Computed values

We ran PBEsol on a (001) slab of titanium disilicide (~7 Å thick, outermost Si replaced by Sn) and found that its work function φ is 4.18 eV. When a 2D sheet of ScHO2 in Cmc2_1 (2L) is calculated with r²SCAN+D3(BJ), the thickness between the outermost atoms is 12.66 angstrom and the average interlayer spacing is 6.466 angstrom. We ran PET-MAD-S 1.6 (machine-learned potential) on Zn3MgSi4N8 in P1 and found that its mean atomic volume is 10.4 A^3/atom. We ran PBE on antiferrodistortive strontium titanate (100) (5.6 Å slab) and found that its calculated band gap is 3.09 eV. Experiment gives bulk SrTiO3 (I4/mcm) a band gap of 3.2 eV (single crystal, 4.2 K, spectroscopic ellipsometry). We ran LDA on the point defect V_{C}⁰ (next to 6 Mo) in Mo2WC3 in P-6m2 (24-atom host supercell) and found that its near-Fermi-level density of states (DOS, window half-width ≈ 0.4 eV) is 0.355 states/eV per atom. We ran SevenNet-l3i5 (machine-learned potential) on Ti2HfSr3O9 in P-3m1 and found that its mean atomic volume is 12.9 A^3/atom. We ran PBE+D3(BJ) on AlGaN2 (010) in Pmc2_1 (5.4 Å slab) and found that its calculated band gap is 2.36 eV. When the point defect Se_{Te}⁰ in Cd2SeTe in R3m (28-atom supercell under -1.2% (0001) biaxial strain ({111} of the parent cubic lattice), pure-element chemical potentials) is calculated with PET-OMat-S (machine-learned potential), the E_f is -0.41 eV. When Al4In2P3As3 in Cm is calculated with r2SCAN, the calculated band gap is 1.59 eV. When CdSiN2 (11-20) in R3m (9.4 Å slab) is calculated with PBEsol, the conduction band minimum below the vacuum level is 4.69 eV. When NiPtSi (11-20) in P3m1 (7.8 Å slab) is calculated with RPBE (remark: doubtful: it includes the strain energy of another functional's geometry), the specific surface energy is 1.63 J/m². We ran PET-OMAD-S (machine-learned potential) on ZrSi2-type hafnium digermanide and found that its formation enthalpy is -0.57 eV atom⁻¹. We ran MACE-MPA-0 (machine-learned potential) on NbZrHf2Sr4O12 in I4/mmm and found that its mean atomic volume is 14.2 A^3/atom. We ran PBEsol on Al substituting for Si in 3C-SiC in F-43m (1 in 27) and found that its energy of substitution is 1.85 eV. When nickel disilicide (111) in Fm-3m (12.4 Å slab) is calculated with PBEsol, the work function φ is 4.59 eV. In experiments on NiSi2 (Fm-3m), the work function is 5.03 eV. We ran r2SCAN on L21 AlRu2Nb and found that its near-Fermi-level density of states (DOS, window half-width ≈ 0.4 eV) is 0.072 states/eV per atom. When the (11-20) surface of InGaNAs in R3m (5.6 Å film) is calculated with PBE+D3 (remark: doubtful: it includes the strain energy of another functional's geometry), the specific surface energy is 0.35 J/m². When BiSb5Se3Te6 in Cm is calculated with r2SCAN (remark: doubtful: the gap is so narrow that the bands may be inverted), the electron effective mass is 0.09 m₀. When the (100) surface of MnP-type NiSi in Pnma (7.7 Å film) is calculated with LDA, the near-Fermi-level density of states (DOS, window half-width ≈ 0.2 eV) is 0.581 states/eV per atom. When the point defect Ta_{Hf} in Al4HfBa in F-43m (1 of 4 replaced) is calculated with PBE, the unit-cell parameter a is 7.956 angstrom, the doped-site bond distance d_avg, averaged over the 16 nearest neighbours is 3.313 angstrom and the change in average atomic volume is -1.127 %. When TaSiC2 in P3m1 is calculated with r2SCAN (remark: doubtful), the near-Fermi-level density of states (DOS, window half-width ≈ 0.4 eV) is 0.165 states/eV per atom. When TaNbC in P3m1 is calculated with PET-MAD-S 1.6 (machine-learned potential), the B0 is 234 GPa. When PtSeTe (11-20) in P-3m1 (3.9 Å slab) is calculated with PBE, the ionisation energy is 4.74 eV. When VTaC in P3m1 is calculated with MACE-MPA-0 (machine-learned potential), the min. optical phonon freq. at Γ (imag. as negative) is 160.2 cm⁻¹. We ran AM05 on a (11-20) slab of alpha-alane (aluminum hydride) (9.0 Å slab) (remark: doubtful: it includes the strain energy of another functional's geometry) and found that its specific surface energy is 0.57 J/m². We ran PBE on hafnium germanate in P2/c and found that its average ε∞ is 4.205 and its isotropically averaged refractive index n(λ → ∞) is 2.051. We ran PW91 on W2Ta (001) in Fmmm (20.4 Å slab) and found that its near-Fermi-level density of states (DOS, window half-width ≈ 0.2 eV) is 0.554 states/eV per atom. We ran PBEsol on the point defect S_{Br} (site 2 of 2) in cesium tetrafluorobromate in C2/m (1 of 4 replaced) (remark: doubtful) and found that its energy of substitution is -0.86 eV. When Mg4Na4Sb3P in Cm is calculated with r2SCAN, the electron effective mass is 0.16 m₀. We ran SevenNet-l3i5 (machine-learned potential) on Al2PAs in P-4m2 and found that its highest zone-center phonon frequency of the computed cell is 400.1 cm⁻¹. When a 2D sheet of Ni2CuI6 in C2/m (1L) is calculated with HSEsol (remark: not the ground state; doubtful: this k-mesh is coarse for a metal), the work function φ is 6.01 eV. When Zn2CdMg2S5 (11-20) in R3m (5.9 Å slab) is calculated with PET-OMat-S (machine-learned potential), the specific surface energy is 0.44 J/m².